* Al3AsSb2 (P3m1, trigonal), +3% strain along the [0001] axis, no transverse cell relaxation: HSE06@PBE calculated minimum direct band gap 0.933 eV
* fcc Ca (Fm-3m, cubic), (111) biaxial strain, ε∥ = +2%, ε⊥ = 0: PBEsol (remark: doubtful) c-axis electron-phonon resistivity at 300 K 8.932 μΩ·cm, electron-phonon coupling strength λ 0.139; vs measured: unstrained Ca (Fm-3m): resistivity = 3.45 μΩ cm (293 K, electrical conductivity)
* TiTa2N3 (P-6m2): MACE-MPA-0 (machine-learned potential) volume 10.5 Å³ per atom
* NaAgBr2 (P4/mmm, tetragonal): PBEsol longitudinal wave speed cL in a polycrystal 3.213 km s⁻¹, transverse wave speed cT in a polycrystalline solid 1.551 km s⁻¹, ΘD (elastic) 180.1 K
* Nb (Im-3m), at 3 GPa: WC near-Fermi-level density of states (DOS, window half-width ≈ 0.2 eV) 1.474 states/eV per atom, avg. Fermi velocity vF 5.765 10⁵ m/s, free-carrier plasma energy averaged over all directions 9.529 eV, product of resistivity and electron mean free path, averaged over directions 3.799 10⁻¹⁶ Ω m²; vs measured: Nb (Im-3m) at ambient pressure: plasma energy = 7.91 eV (from infrared Drude fit, optical), product of resistivity and mean free path = 3.7 10⁻¹⁶ Ω m² (the empirical constant of Goodman and Kuhn)
* 3C-SiC (F-43m), -0.5% biaxial strain in the (001) plane: HSEsol calculated band gap 2.14 eV; vs measured: unstrained SiC (β (cubic, 3C), F-43m): band gap = 2.3 eV
* TiAl (I41/amd, tetragonal): rev-vdW-DF2 avg. Fermi velocity vF 2.864 10⁵ m/s
* Zr2HfC3 (P-3m1, trigonal): rev-vdW-DF2 formation energy per atom -1.05 eV/atom
* TaVGe (P3m1): PET-MAD-S 1.6 (machine-learned potential) formation energy per atom 0.07 eV/atom
* wurtzite GaN, biaxial ε∥ = -0.8%, (11-20) plane: PBEsol (remark: doubtful) perpendicular strain ε⊥ along the (11-20) normal 0.531 %
* β-brass (CuZn) (Pm-3m), +2% biaxial strain in the (111) plane: r2SCAN volume 12.8 Å³ per atom; vs measured: unstrained CuZn (Pm-3m): volume = 12.77 Å³/atom (diffraction)
* TiAu2In (Fm-3m): PBEsol C44 69.38 GPa, polycrystalline Poisson's ratio ν (Hill average) 0.420